{"formula": "B2 CeMg", "sg": "Pm-3m", "xc": "DFT-LDA", "mean Fermi velocity [10⁵ m/s]": 1.012, "largest spin moment on one atom [μB]": 0.631, "observed": "ordered moment 1.85 μB (CsCl type, for Ce, 4.2 K)"}
{"formula": "chromium zirconium nitride (CrZrN2)", "sg": "P4/mmm, No. 123", "xc": "MS2", "net magnetic moment [μB/atom]": 0.65}
{"formula": "intermetallic Ru3Mo2NiCu2", "sg": "C222, No. 21", "xc": "DFT (PBEsol)", "density [g/cm³]": 10.85, "mean distance to the nearest neighbour [Å]": 2.583, "lattice constant a [Å]": 5.207, "lattice constant b [Å]": 7.719, "lattice constant c [Å]": 5.185, "mean distance from the Mo site to its 12 nearest neighbours [Å]": 2.642}
{"formula": "hafnium zirconium molybdenum nitride (HfZrMo2N4)", "sg": "P-6m2, No. 187", "case": "ε_biax = -2% in the (0001) plane", "xc": "DFT (PBE)", "lattice constant a [Å]": 2.905, "lattice constant c [Å]": 23.67, "density [g/cm³]": 9.938, "mean distance to the nearest neighbour [Å]": 2.191, "shortest distance from Hf to its first shell of neighbours [Å]": 2.311, "longest distance from Hf to its first shell of neighbours [Å]": 2.311}
{"formula": "GeScSbTe4", "sg": "I-4m2, No. 119", "xc": "DFT-LDA", "volume [Å³/atom]": 29.3}
{"formula": "Os3Si", "sg": "Fm-3m", "xc": "DFT (PBE)", "density [g/cm³]": 17.56, "mean distance to the nearest neighbour [Å]": 2.639, "lattice constant a [Å]": 6.095, "mean distance from the Os site to its 8 nearest neighbours [Å]": 2.639}
{"formula": "sodium iron oxide (NaFeO2)", "sg": "C2/m, No. 12", "case": "ε_biax = +0.8% in the (100) plane", "xc": "DFT (PBE)", "volume [Å³/atom]": 11.0, "observed": "unstrained NaFeO2 (Pna21): volume 13.60 Å³/atom (diffraction)"}
{"formula": "tin lead sulfide (SnPb2S3)", "sg": "Immm, No. 71", "case": "ε_biax = +1.5% in the (001) plane", "xc": "DFT (PBE)", "remark": "without LO-TO splitting", "highest zone-center phonon frequency [cm-1]": 198}